## ScZrMn3Co (space group Amm2)
DFT-r2SCAN results
magnetic moment per atom: 0.00 μ_B/atom

## La2HfO5 (space group Cmc21)
derived from the RPA on the volume (on r²SCAN's orbitals) results
ρ_RPA: 7.87 g/cm3

## InGeSb (space group P31)
r²SCAN+rVV10 results
magnetic moment per atom: 0.00 μ_B/atom

## TiTa2O6 (space group C2/m)
r²SCAN+U results
modulus of rigidity: 99 GPa
E: 261 GPa

## MoNSeO7 (space group P-1)
r²SCAN+rVV10 results
mass per unit volume: 3.83 g/cm3
energy relative to the most stable decomposition products: 13 meV per atom
energy of cohesion: 4.46 eV per atom

## BaYCuO3 (space group P2/c)
DFT-r2SCAN results
mean atomic volume: 17.7 Å^3/atom

## MnZr3N5 (space group P2/m)
DFT-r2SCAN results
max. atomic moment: 3.10 μB
magnetisation μ_0M: 0.00 T
min(E_non-FM) − E_FM: -19.1 meV per magnetic atom

## skutterudite rhodium triarsenide
DFT-r2SCAN results
mass per unit volume: 7.09 g/cm3
energy relative to the most stable decomposition products: -68 meV per atom
energy of cohesion: 4.01 eV per atom
DOS at E_F: 0.01 per eV per atom
observed: density 7.21 g/cm³ (skutterudite, 298 K, X-ray density)

## Co6Ir (space group C2/m)
DFT-r2SCAN results
ΔH_f: 0.01 eV per atom

## NiSc2O4 (space group Fd-3m)
r²SCAN+U results
ΔH_f: -3.03 eV per atom

## Ti17W16B32C17 (space group P-6m2)
DFT-r2SCAN results
incompressibility: 311 GPa

## Sr2AlGeRu2O10 (space group Pc)
r²SCAN+U results
mass per unit volume: 5.18 g/cm3
energy relative to the most stable decomposition products: 33 meV per atom

## KGa3Te8Cl12 (space group R32)
r²SCAN+rVV10 results
ΔH_f: -1.00 eV per atom

## Li4SeO5 (space group I4/m)
DFT-r2SCAN results
modulus of rigidity: 64 GPa
E: 151 GPa

## YFeOs (space group P4122)
DFT-r2SCAN results
incompressibility: 146 GPa

## Ba2CuSb (space group Fm-3m)
DFT-HSE06 results
computed direct gap E_g^dir: 1.03 eV

## Ge3As6S (space group C2/m)
r²SCAN+rVV10 results
mass per unit volume: 4.76 g/cm3
energy relative to the most stable decomposition products: 26 meV per atom
energy of cohesion: 3.45 eV per atom

## MnVF4 (space group Cmmm), (010) surface
r²SCAN+U results
E_surf: 0.76 J/m2

## Ca4TiO5 (space group C2/m)
r²SCAN+U results
mean atomic volume: 13.1 Å^3/atom

## KBi2VO6 (space group Cc)
r²SCAN+rVV10 results
incompressibility: 50 GPa

## MgMn4Ge3 (space group Ama2)
DFT-r2SCAN results
max. atomic moment: 3.56 μB
magnetisation μ_0M: 0.00 T
spin polarization ratio at the Fermi energy (absolute value): 0.00 %
min(E_non-FM) − E_FM: -24 meV per magnetic atom

## SrGa2Sb2 (space group P63/mmc)
r²SCAN+rVV10 results
mean atomic volume: 29.1 Å^3/atom

## Fe4CoBe20Al5 (space group I-4)
DFT-PBEsol results
incompressibility: 157 GPa

## V4Pd3Cu (space group C222), double counting: fixed, bands: pbesol, kelvin: 600
PBEsol+DMFT at 600 K with a fixed double counting, paramagnetic results
PM-state E_gap (DMFT): 0.0 eV
mass enhancement m*/m from DFT+DMFT: 2.39
DMFT Sommerfeld coefficient C_el/T per formula unit: 114.4 mJ/(mol K²)
largest long-lived local moment along one axis in paramagnetic DMFT: 1.51 μB
maximum root-mean-square z component of the instantaneous local moment in DMFT: 2.38 μB

## tetragonal chromium monoboride
DFT-r2SCAN results
incompressibility: 272 GPa
observed: CrB (Cmcm): bulk modulus 269 GPa (powder, X-ray diffraction under hydrostatic compression)

## Co6Pd3C (space group Fmmm)
DFT-r2SCAN results
ΔH_f: 0.19 eV per atom

## NaHgAs (space group F-43m)
r²SCAN+rVV10 results
magnetic moment per atom: 0.00 μ_B/atom

## MoFe3Au3ZnSn (space group P4mm)
DFT-r2SCAN results
ΔH_f: -0.02 eV per atom

## BaCaPd2O5 (space group P-1)
DFT-r2SCAN results
mean atomic volume: 14.7 Å^3/atom

## CoAu2Mo2Te5 (space group P21/m)
r²SCAN+rVV10 results
ΔH_f: -0.16 eV per atom

## AgAl3O5 (space group P-1)
DFT-r2SCAN results
mean atomic volume: 10.0 Å^3/atom

## TaWO4 (space group I41md), (101) surface
DFT-r2SCAN results
E_surf: 1.45 J/m2